According to B3LYP, zero-dimensional perovskite tetracesium lead hexabromide (space group #167) has a calculated direct gap Eg^dir of 5.20 eV. In the lab, it shows an optical gap of 3.9 eV (Pb2+ A-band transition energy).